Calculated properties

monoclinic SnMgO2 (tin magnesium oxide) in Pm, at 16 GPa by r2SCAN+D3(BJ) → V/N 12.7 Å3/atom
rhombohedral ordered CdS0.5Se0.5 in R3m, +1% biaxial strain in the (0001) plane by PBE+D3 → V/N 27.5 Å3/atom
cubic Co-Al compound CoAl in P213, +0.5% uniaxial strain along [001] by DFT (PBEsol) → V/N 11.8 Å3/atom
trigonal Ge2 Si1 Zr1 in P3m1 by DFT (PBE) → V/N 26.2 Å3/atom
rhombohedral InGa6Sb7 (indium gallium antimonide) in R3m, +1% uniaxial strain along [11-20] by PET-OMAD-S (machine-learned potential) → V/N 29.5 Å3/atom
rhombohedral Bi2 Ge1 Te4 in R-3m, at 4 GPa by GFN1-xTB (tight binding) → V/N 26.8 Å3/atom; vs experiment: Bi2 Ge1 Te4 (R-3m) at ambient pressure: volume = 29.61 Å³/atom (diffraction)
rhombohedral Hf1 Mg2 O6 Si1 in R3 by DFT (PBE) → V/N 10.2 Å3/atom
Pb2HfNbO6 in P4/mmm, +2.4% biaxial strain in the (110) plane by DFT (PBEsol) → V/N 13.8 Å3/atom